According to DFT (PBEsol), Ti-site Mg in TiTa₃C₄ (space group P4/mmm) (1/4 substitution) has an electronic density of states near the Fermi level (within about 0.4 eV) of 0.273 states/eV per atom.
At the PBE0@PBE level, hafnium dioxide (space group P4₂/nmc) shows a calculated maximum gap around the Fermi energy of 7.207 eV and a calculated E_LUMO − E_HOMO of 7.207 eV. When HfO2 (monoclinic, P21/c) is measured, the band gap is 5.31 eV (powder, 300 K, diffuse reflectance).
According to DFT (PBEsol), the (100) facet of α-tungstic oxide (space group P4/ncc) (film thickness 13.2 Å) has a mean NN distance of 1.793 Å, a distance between the top and bottom atomic planes of the slab of 13.17 Å and a minimum distance between any two atoms of 1.700 Å.
At the r2SCAN meta-GGA level, Al substituting for Mg in MgAg6Zn (space group P4/mmm) (1 in 4) shows an electronic density of states near the Fermi level (within about 0.4 eV) of 0.267 states/eV per atom.
According to PBEsol+D3, a neutral vacant O site (site 2 of 6) in ordered Ga₀.₅Al₁.₅O₃ (space group Cm) (relative to the pure elements, supercell of 30 atoms) (remark: doubtful: it includes the strain energy of another functional's geometry) has an E_f of 5.7 eV.
At the r2SCAN meta-GGA level, a 2D slab of WSSe (remark: doubtful) shows an ionization potential of 5.3 eV.
At the rev-vdW-DF2 level, the (001) facet of NaCl-type lanthanum monoantimonide (film thickness 13.1 Å) shows an E_vac − E_F of 4.0 eV.
At the PW91 level, a slab model of the (110) surface of CuGa₂ (about 10 Å thick, with platinum in place of the outermost gallium) shows an electronic density of states near the Fermi level (within about 0.2 eV) of 0.469 states/eV per atom.
At the DFT (PBE) level, the (100) surface of Nb2W3Mo2 (space group C2/m) (4.9 Å film) shows a calculated E_g of 0.0 eV.
At the DFT (PBE) level, the (11-20) surface of delafossite PdCoO2 (space group R-3m) (7.0 Å film) (remark: doubtful: it includes the strain energy of another functional's geometry) shows a surface energy γ of 1.5 J m-2.
According to PBE+D3(BJ), P substituting for S (site 4 of 6) in Bi2Sb2S3Se3 (space group Pm) (16.7% P) has a cell parameter a of 11.15 Å, a b of 3.957 Å, a unit-cell edge length c of 11.48 Å, an average distance from the dopant site to its 3 nearest neighbors of 2.670 Å and a relative change in volume per atom of -1.144 %.
According to DFT (PBEsol), the (010) surface of LaAu (space group Cmcm) (22.7 Å film) has a calculated E_g of 0.0 eV.